Compound; Space group; Case; Method; Calculated VBM–CBM gap [eV]; observed
GeTe; P42/ncm; -; DFT (r2SCAN); 0.76; GeTe (amorphous): optical gap 0.7 eV (298 K, Tauc extrapolation, optical absorption)
epsilon-GaSe; -; -; hybrid DFT (HSE06); 1.64; band gap 1.91 eV (spectroscopic ellipsometry)
Sc2GdRb3O6; C2/m, monoclinic; -; hybrid DFT (HSE06); 4.74; -
Ir3YB; Pm-3m, cubic; -; DFT (r2SCAN); 0.00; -
CsNa2Sb; Pmmn; -; HSE06+D3; 1.29; -
Mg2Sr3As2Se2; R-3m, rhombohedral; start: r²SCAN; GW (G0W0@r²SCAN); 2.76; -
CdSnN2; Pna21; -; r²SCAN+rVV10; 0.14; -
Nb2Cu2TlRb3O2Te6; P-1, triclinic; -; DFT (r2SCAN); 1.46; -